Calculated properties

With HSE06, we obtain for Pb on the vanadium site in orthorhombic TaVO5 [Pnma] (site fraction 1/4) a lattice constant a of 12.02 Å, a lattice constant b of 5.567 Å, a lattice constant c of 7.009 Å, a mean distance from the doped site to its 4 nearest neighbours of 2.004 Å and a change in volume per atom of 2.444 %. With HSEsol, we obtain for In on the Sc site in rhombohedral Sc2BiSe [R-3m] (site fraction 1/14) a density of states within about 0.4 eV of the Fermi level of 0.364 states/eV per atom. Calculations on a sheet of MgSnSi2O6 [R3] (1 layer) with r2SCAN-L (remark: doubtful) yield a hole mass (harmonic mean over directions) of 8.090 m_e. Measurements on RuSi (P213) find a band gap of 0.31 eV (activated resistivity). With LDA, we obtain for FeSi-type ruthenium monosilicide [P2_13] a computed widest gap near the Fermi level of 0.206 eV and a computed gap between filled and empty levels of 0.206 eV. With r²SCAN, we obtain for a (11-20)-oriented rhombohedral Co3Al4 surface [R3m] (thickness t = 4.1 Å) (remark: doubtful) a surface energy of 1.60 J/m2. Calculations on HfTiMoNi [F-43m] with MACE-MPA-0 (machine-learned potential) (remark: without LO-TO splitting) yield a highest zone-center phonon of 196 cm-1. With MACE-MPA-0 (machine-learned potential), we obtain for orthorhombic NiCuAg5Zn [Pmmm] a transverse speed of sound in a polycrystal of 1.763 km/s and an elastic Debye temperature of 234.8 K. With PBEsol, we obtain for Ag substituting for Ti (site 2 of 3) in Ti3WAl2C2 [P3m1] (1 in 12) a density of states within about 0.4 eV of the Fermi level of 0.465 states/eV per atom. With HSE06, we obtain for the neutral Zn self-interstitial in rhombohedral SrMg4AgZn2 [R-3m] (32-atom host supercell) a density of states within about 0.4 eV of the Fermi level of 0.356 states/eV per atom. With PBEsol, we obtain for orthorhombic Ca2Cu3O5 [Cmmm] a volume of 11.6 Å³/atom. Calculations on W on the Zr site in tetragonal MgZr2As2 [P4/mbm] (site fraction 1/12) with HSE12 yield a density of states within about 0.4 eV of the Fermi level of 0.307 states/eV per atom. Calculations on ScSH [P-6m2] with r2SCAN+D3(BJ)-ATM yield a volume of 12.3 Å³/atom.